DFT results

Within PBEsol, orthorhombic PrIrPt [Imma] (-1% [100] uniaxial strain) is found to have a volume of 18 Å³ per atom.
tetragonal CaScPt2Zn [I-4m2] was studied in HSE06, where its volume equals 20 Å³ per atom.
Within rev-vdW-DF2, orthorhombic TeO2 [P2_12_12_1] is found to have a volume of 15 Å³ per atom. Experimentally, it has a volume of 15.23 Å³/atom (diffraction).
trigonal TiNb3S5Se3 [P3m1] was studied in optPBE-vdW, where its volume equals 21 Å³ per atom.
orthorhombic Na4PdPtH4 [Cmmm] was studied in PET-MAD-S 1.6 (machine-learned potential), where its volume equals 14 Å³ per atom.
BaIn2Ga2 [I4/mmm] (at 4 GPa) was studied in LDA, where its volume equals 23 Å³ per atom.
tetragonal Ru2CoAl3 [P4/mmm] was studied in r²SCAN, where its volume equals 13 Å³ per atom.
Within r²SCAN, trigonal KRuF6 [P312] is found to have a volume of 18 Å³ per atom.
D019 Ti3Ga [P6_3/mmc] was studied in PBEsol, where its volume equals 16 Å³ per atom. As measured, Ti3Ga (P63/mmc) has a volume of 16.54 Å³/atom (diffraction).
Within GFN1-xTB (tight binding), rhombohedral MoS2 (under 4 GPa pressure) (remark: doubtful: it relaxed to a cell whose proportions differ from the given one's by over 8%) is found to have a volume of 17 Å³ per atom. Experiment gives MoS2 (R3m) at ambient pressure a volume of 17.73 Å³/atom (diffraction).
RaAlInTe4 [I222] (+1.2% uniaxial strain along [100]) was studied in r²SCAN, where its volume equals 39 Å³ per atom.
Within PBEsol, zincblende ZnSe (under 1 GPa pressure) is found to have a volume of 22 Å³ per atom. Experiment gives ZnSe (F-43m) at ambient pressure a volume of 22.76 Å³/atom (diffraction).
Within r²SCAN, orthorhombic Ca3Cu2O5 [Immm] is found to have a volume of 12 Å³ per atom.
Within r²SCAN, orthorhombic Cs3Li2I5 [Imm2] is found to have a volume of 43 Å³ per atom.
Within PBEsol, tetragonal W3Si2 [P4/mbm] is found to have a volume of 14 Å³ per atom.
Na3EuBi2S6 [C2/m] was studied in HSE06, where its volume equals 24 Å³ per atom.
Within LDA, cubic Ba2HgGe [Fm-3m] is found to have a volume of 31 Å³ per atom.
trigonal HfZrS4 [P-3m1] was studied in LDA, where its volume equals 21 Å³ per atom.
Within r²SCAN, tetragonal La2AgCu [P4/mmm] is found to have a volume of 26 Å³ per atom.
Ta5V [P4/mmm] was studied in HSE06, where its volume equals 17 Å³ per atom.
monoclinic Zn2HfO4 [C2/m] (-0.5% isotropic strain within the (010) plane) was studied in PBEsol, where its volume equals 13 Å³ per atom.
Within HISS+SOC, IrPtGeSi [Pmn21] is found to have a volume of 15 Å³ per atom.
Within PBEsol, rhombohedral Ba2PdLi [R3m] is found to have a volume of 36 Å³ per atom.
Within MS1, tetragonal In4GeSb2Te [I-42m] is found to have a volume of 34 Å³ per atom.